Relaxed structures from a DFT study of Ca on Ba's site in BaTiO3 (R3m)

They can include metastable forms and reference structures, such as a clean host or a free molecule. Learned potentials proposed many of the starting structures, and made any amorphous part.

A periodic cell (Ba11CaO36Ti12, charge +1, net moment 1 μB), relaxed in HSE06 with forces of up to 0.17 eV/Å left:
60
Lattice="-5.6797 6.5584 -4.6628 2.8399 8.198 4.6628 5.6797 6.5584 -4.6628" pbc="T T T"
Ba -0.022 9.839 -6.984
O -2.852 9.778 -6.873
O 2.819 9.806 -6.93
O -1.406 12.303 -6.902
O 1.376 12.303 -6.858
O -0.013 14.712 -6.914
O 1.45 17.239 -6.913
Ti -0.003 13.109 -6.006
Ba 2.83 11.474 -4.659
O -3 6.432 -4.556
O 2.902 6.537 -4.579
O 1.381 9.035 -4.55
O 4.302 8.985 -4.584
O -0.02 11.415 -4.553
O 1.461 13.984 -4.559
O 4.215 13.963 -4.558
O 1.399 18.872 -4.559
O -1.408 8.998 -4.535
O 2.864 16.404 -4.549
Ti -0.014 9.839 -3.615
Ti 5.668 9.793 -3.642
Ti 2.841 14.743 -3.619
Ti -2.701 4.97 -3.481
Ba -2.859 8.194 -2.352
Ba 2.853 8.202 -2.362
Ba 0.008 13.115 -2.35
O -1.431 5.757 -2.266
Ba 5.68 13.103 -2.347
O 1.368 5.784 -2.217
O -0.002 8.151 -2.195
O -1.465 10.682 -2.224
O 1.456 10.685 -2.211
O 4.216 10.669 -2.233
O 2.845 13.088 -2.235
O -1.451 15.582 -2.185
O 1.356 15.584 -2.2
O 4.316 15.591 -2.222
O -2.813 13.135 -2.084
Ti -2.873 11.44 -1.285
Ti 2.855 11.48 -1.294
Ti -0.021 16.396 -1.281
Ti 5.69 16.383 -1.281
Ti 0.056 6.583 -1.249
Ba 2.842 4.908 -0.022
Ba 0.026 9.829 -0.02
Ba 5.677 9.834 -0.019
Ba 2.879 14.766 -0.029
O 1.353 2.411 0.094
O -0.016 4.849 0.087
O 1.432 7.374 0.127
O 4.206 7.394 0.124
O 2.837 9.792 0.117
O -1.429 12.317 0.116
O 1.385 12.342 0.121
O 4.315 12.335 0.105
Ti 5.747 13.138 1.015
Ti 2.865 8.207 1.061
Ba 2.876 11.49 2.302
O 1.419 9.03 2.481
Ca 2.817 8.345 4.381
